DFT results

Formula, Symmetry, Case, measured, Functional, Volume [Å³/atom]
nickel monoantimonide, P63/mmc, starting from the wurtzite structure, -, TPSS, 20.8
FeCr2O4, Fd-3m, +2% uniaxial strain along [110], unstrained FeCr2O4 (Fd-3m): volume 10.50 Å³/atom (diffraction), GGA-PBEsol, 10.2
Si2GeO6, C2, -, -, r²SCAN, 12.9
KAlTe2, I4/mcm, +2% biaxial strain parallel to (001), -, MACE-MPA-0 (machine-learned potential), 35.1
TaWCo6, P4/mmm, -, -, GGA-PBE, 11.9
CoFe, R-3m, -1.5% uniaxial deformation along [0001], unstrained CoFe (Pm-3m): volume 11.66 Å³/atom (diffraction), PET-OMat-S (machine-learned potential), 11.3
GaSc3N4, P-43m, -, -, GGA-PBE, 14.0
Al4SbAs2P, P-42m, -, -, PET-OMAD-S+D3(BJ) (machine-learned potential), 23.0
KLaSn2O6, P4/mmm, -1.5% uniaxial deformation along [001], -, GGA-PBEsol, 13.3
wolfram, Fm-3m, -, "W (Im-3m): volume 15.85 Å³/atom (298 K, diffraction)", GGA-PBE, 16.4
scandium sesquioxide, Fdd2, -, Sc2O3 (Ia-3): volume 11.96 Å³/atom (diffraction), PET-MAD-S 1.6+D3(BJ) (machine-learned potential), 11.0
Pb2HfTiO6, P4mm, -, -, GGA-PBEsol, 13.3